{"formula": "Ba(C2H2O4)(C2O4)·2H2O", "sg": "C2/c", "xc": "PBE0", "ΔHf [eV per atom]": -1.34}
{"formula": "tetragonal GdNiGa₅", "sg": "P4/mmm", "xc": "r2SCAN", "ΔHf [eV per atom]": -0.47}
{"formula": "orthorhombic Y₃Pt", "sg": "Pnma", "xc": "PBEsol", "ΔHf [eV per atom]": -0.69}
{"formula": "rhombohedral ScRh₃₆Sn₂₃", "sg": "R3", "xc": "r2SCAN", "ΔHf [eV per atom]": -0.36}
{"formula": "cubic Zr₆TiN₈", "sg": "Fm3̄m", "xc": "r2SCAN", "ΔHf [eV per atom]": -1.89}
{"formula": "orthorhombic CuCd₃AlTe₅", "sg": "C222₁", "xc": "r2SCAN+rVV10", "ΔHf [eV per atom]": -0.46}
{"formula": "monoclinic La₃Mg₇Ir₄", "sg": "C2/m", "xc": "r2SCAN", "ΔHf [eV per atom]": -0.50}
{"formula": "Bi7Ta3O18", "sg": "P1", "xc": "HSE06", "ΔHf [eV per atom]": -1.85}
{"formula": "Hf3SnO8", "sg": "P-1", "xc": "HSEsol", "ΔHf [eV per atom]": -3.21}
{"formula": "tetragonal Cu₁₅Mg₈Ge₈MoTe₃₂", "sg": "I4̄", "xc": "r2SCAN+rVV10", "ΔHf [eV per atom]": -0.27}
{"formula": "FeCo6", "sg": "C2/m", "xc": "r2SCAN", "ΔHf [eV per atom]": -0.06}
{"formula": "cubic CsInF₃", "sg": "Fm3̄m", "xc": "r2SCAN", "ΔHf [eV per atom]": -2.73}
{"formula": "orthorhombic Zr₄CuN₂", "sg": "Cmcm", "xc": "r2SCAN", "ΔHf [eV per atom]": -1.24}
{"formula": "B2 HfCo", "measured": "formation enthalpy -85.7 kJ/mol (by direct synthesis calorimetry)", "xc": "r2SCAN", "ΔHf [eV per atom]": -0.41}
{"formula": "orthorhombic ZnSiO₃ (zinc metasilicate)", "sg": "Pbca", "measured": "formation enthalpy -1232 kJ/mol (orthorhombic)", "xc": "r2SCAN", "ΔHf [eV per atom]": -2.46}
{"formula": "rhombohedral aluminum trifluoride", "measured": "formation enthalpy -1498 kJ/mol (single crystal)", "xc": "r2SCAN", "ΔHf [eV per atom]": -3.87}